Formula; Space group; Case; observed; Functional; Result
tetragonal scheelite BiVO4; I41/a; -0.75% uniaxial strain along [110]; unstrained BiVO4 (Pbcn): volume = 13.46 Å³/atom (diffraction); SevenNet-l3i5 (machine-learned potential); volume 13.1 Å³/atom
Na2SrSiS4; P-42c, tetragonal; -; -; PBEsol; mean electron effective mass 0.42 m_e
ordered Mg0.25Cd0.75S0.5Se0.5; P3m1, trigonal; -; -; PBE+D3(BJ); calculated band gap 0.95 eV
NaZnHBr2; Pmmm; at 10 GPa; -; HSE06@PBE; calculated band gap 2.48 eV